| compound | symmetry | case | functional | remark | cell volume per atom [Å³ per atom] | measured |
|---|---|---|---|---|---|---|
| rhombohedral Ir2Ta3Zr3 | R32 | - | BEEF-vdW | - | 18.5 | - |
| tetragonal Ge4HfNi2Zr | P4mm | - | GGA-PBEsol | - | 15.6 | - |
| cubic Ru2SiV | Fm-3m | - | PET-OMat-S (machine-learned potential) | not the ground state | 13.1 | - |
| monoclinic C2Cr2MoTa | Pm | - | r²SCAN+rVV10 | - | 11.4 | - |
| orthorhombic C2NbW | Pmc2_1 | (4,4) superlattice | PET-OMat-S (machine-learned potential) | - | 11.1 | - |
| CdZr3 | I4/mmm | - | r²SCAN | - | 22.1 | - |
| AlB2-type B2Cr | P6/mmm | - | r²SCAN | doubtful | 7.8 | volume 7.82 Å³/atom (diffraction) |
| tetragonal S2SeTeZn4 | I-4 | (1,1) superlattice | optB86b-vdW | - | 22.6 | - |
| TiZnGa | P63/mmc | - | r²SCAN | - | 15.1 | - |
| cubic BaFeO6RuSr | F-43m | (1,1) superlattice | GGA-PBEsol | not the ground state; doubtful: the run may have ended in a false, metastable or unconverged electronic or spin state | 12.2 | - |
| tetragonal AgCdCuS2Se2Sn | P-4 | (2,2) superlattice | r²SCAN | - | 24.5 | - |
| tetragonal Ni3Pt | I4/mmm | - | r²SCAN | - | 11.9 | - |
| NbCo2 | Fd-3m | - | GGA-PBEsol | - | 12.2 | volume 12.95 Å³/atom (diffraction) |
| triclinic Ag2AsS2Se2Sn | P1 | (2,2) superlattice | r²SCAN | - | 22.6 | - |
| CoPdGe2 | P21/c | 2 + 2 superlattice | r²SCAN | - | 14.4 | - |
| orthorhombic Ru2Ta5V5 | Pmma | (2,2) superlattice | r²SCAN | - | 15.2 | - |
| orthorhombic C2NbV | Pmmn | (2,2) superlattice | SevenNet-l3i5 (machine-learned potential) | - | 10.3 | - |
| chalcopyrite As2SiZn | - | - | HSE | - | 21.6 | - |
| tetragonal AsIrY | I4_1md | - | MS0 | - | 19.9 | - |
| tetragonal BiO2Y2 | I4/mmm | - | LAK | - | 21.1 | - |
| tetragonal B2CNi2Y | I4/mmm | - | r²SCAN+rVV10 | - | 10.7 | - |
| orthorhombic AlFe4GaTi2 | Pmma | (2,2) superlattice | r²SCAN | doubtful | 12.6 | - |
| tetragonal Ag2Al3CuW2 | P4mm | - | GGA-PBEsol | - | 15.0 | - |
| cubic GeLiLuPd | F-43m | - | GGA-PBEsol | - | 16.0 | - |